First-principles data

crystal & symmetry & system & experiment & functional & result \\
\hline
Ir$_{3}$Si & I4/mcm, tetragonal & compare: mixture & formation enthalpy -36.7 kcal/mol (298 K) & GGA-PBEsol & PBEsol equilibrium volume 13.58 Å^3/atom; PBEsol formation energy -0.408 eV/atom \\
W$_{2}$BeB & Amm2, orthorhombic & - & - & GGA-PBE & formation energy -0.37 eV/atom \\
Zn2Be5Se2I10 & P1 & - & - & r²SCAN & mass density 4.66 g/cm^3; decomposition energy ΔE$_{d}$ (compound minus competing phases) 47 meV atom⁻¹; atomisation energy per atom 2.77 eV/atom \\
Ba$_{2}$Mn$_{3}$FeSb$_{4}$ & Cmme, orthorhombic & - & - & r²SCAN & V/N 27.6 Å^3/atom \\
Tl$_{2}$MgZnF$_{6}$ & P4/mmm, tetragonal & - & - & HSE & calculated smallest direct gap 5.06 eV \\
ordered Ba$_{0.5}$Sr$_{0.5}$I$_{2}$ & P2/m, monoclinic & - & - & r²SCAN+rVV10 & calculated band gap 3.83 eV \\
TmScS$_{2}$ & P$\bar{3}$m1, trigonal & - & - & GGA-PBE & bulk modulus B 97 GPa \\
CaNi$_{2}$Ge & P6$_{3}$/mmc, hexagonal & - & - & r²SCAN & mass density 5.48 g/cm^3; atomisation energy per atom 4.27 eV/atom; D(E$_{F}$) 0.55 per eV per atom \\
Rb$_{2}$WCl$_{6}$ & I4/mmm, tetragonal & - & Rb2WCl6 (Fm-3m): volume 27.42 Å³/atom (293 K, diffraction) & r²SCAN+rVV10 & V/N 27.0 Å^3/atom \\
Ag3VS4 & P-43m & - & - & GGA-PBE & formation energy -0.41 eV/atom \\
Cu$_{3}$Ru$_{7}$O$_{20}$ & Cmmm, orthorhombic & - & - & r²SCAN & V/N 10.3 Å^3/atom \\
δ-caesium lead iodide & - & - & - & r²SCAN+rVV10 & mass density 5.39 g/cm^3; decomposition energy ΔE$_{d}$ (compound minus competing phases) -22 meV atom⁻¹; atomisation energy per atom 2.84 eV/atom \\